crystal; symmetry; system; expt.; functional; remark; result
Y₆Pd₂LiHg₃; I4mm; -; -; MACE-MPA-0 (machine-learned potential); -; lowest optical-branch frequency at the BZ center (negative for an imaginary mode) 43.77 cm⁻¹
In₂S₂Se; Imm2; -; -; mTASK; -; reciprocal of the direction-averaged inverse hole effective mass 1.123 m₀
BaRu₂AsP; I4mm; -; -; PET-OMAD-S (machine-learned potential); -; bulk modulus B 84 GPa
InAl6Sb3As4; C2/m; -; -; GGA-PBEsol; -; average DOS within approximately ±0.4 eV of the Fermi level 0.365 states/eV per atom
ZrTaFe₂; P4/mmm; -; -; PET-OMat-S (machine-learned potential); without LO-TO splitting; highest phonon wavenumber at q = 0 (without LO–TO splitting) 228 cm⁻¹
Ga₅AlP₄As₂; P3m1; +2% axial strain in the [112̄0] direction; -; HSE06; -; calculated band gap 1.07 eV
Ta2NbOs3Rh6; C2/m; -; -; HSE06; -; "average DOS within approximately ±0.4 eV of the Fermi level 0.490 states/eV per atom; enthalpy of mixing ΔH_mix from the P4/mmm end members TaOsRh₂ and NbOsRh₂ -0.010 meV atom⁻¹"
Ca3Sn2PbTe6; C2/m; -; -; GGA-PBEsol; -; V/N 31.7 Å^3/atom
C15 ZrCo₂; -; -; volume = 13.89 Å³/atom (diffraction); TM; -; V/N 13.3 Å^3/atom
potassium hexafluorotantalate; P4₂/mcm; at the lattice parameters of AgTaF₆; -; HSE06; -; calculated band gap 8.58 eV
Hf4PdZn; Cmmm; -; -; HSE06; without LO-TO splitting; highest phonon wavenumber at q = 0 (without LO–TO splitting) 173 cm⁻¹
HfTeSe; C2/m; 4 GPa; -; rVV10; -; lowest optical-branch frequency at the BZ center (negative for an imaginary mode) 59.68 cm⁻¹
weberite-type La₃TaO₇; -; +1% strain along the [100] axis, no transverse cell relaxation; unstrained La3TaO7 (orthorhombic weberite, Cmcm): band gap = 4.6 eV; r²SCAN; -; calculated band gap 4.00 eV
In₂AlN₃; P3̄m1; 6 GPa; -; r²SCAN; -; volume strain εV -2.660 %
rock-salt MgSe; Fm-3m; -2% biaxial strain in the (001) plane; unstrained MgSe (zinc blende, F-43m): band gap = 4.05 eV (300 K); GGA-PBEsol; -; calculated band gap 1.69 eV
MoSiGe; P3212; -; -; LDA; -; V/N 13.8 Å^3/atom